DFT results

According to DFT (LDA), alpha-Bi2O3 (space group P21/c) has a lattice constant a of 5.810 Å, a lattice constant b of 7.962 Å, a lattice constant c of 7.329 Å and a cell angle β of 112.30 degrees. Experimentally, Bi2O3 (P21/c) has a = 5.849, b = 8.164, c = 7.504 Å (alpha, monoclinic, 300 K, synchrotron powder XRD, on the paper's own axes).